DFT results

Nowotny–Juza LiZnAs; PET-OMAD-S (machine-learned potential); atomic volume: 16.9 Å³/atom
NiAs-type SnCu, under uniaxial strain of -1% in the [0001] direction; PW91; atomic volume: 19.4 Å³/atom [expt.: unstrained SnCu (P63/mmc): volume 19.33 Å³/atom (diffraction)]
MAX-phase Ti2CGe, under uniaxial strain of -1.5% in the [0001] direction; GGA-PBEsol; atomic volume: 12.9 Å³/atom
Cu2Al3 (space group P-3m1, trigonal), ε_biax = +2% in the (0001) plane; GGA-PBEsol; atomic volume: 15.0 Å³/atom
L12 Pd3Ti; rSCAN; atomic volume: 14.8 Å³/atom [expt.: volume 13.94 Å³/atom (diffraction)]
GaBNAs (space group P-6m2), -0.5% biaxial strain in the (0001) plane; PBE+D3(BJ); atomic volume: 15.5 Å³/atom
B2 MgY (space group Pm-3m, cubic), under uniaxial strain of +2.4% in the [110] direction; GGA-PBEsol; atomic volume: 26.8 Å³/atom [expt.: unstrained MgY (Pm-3m): volume 27.20 Å³/atom (diffraction)]
InAl2N3 (space group P3m1, trigonal); PET-OMAD-S+D3(BJ) (machine-learned potential); atomic volume: 11.9 Å³/atom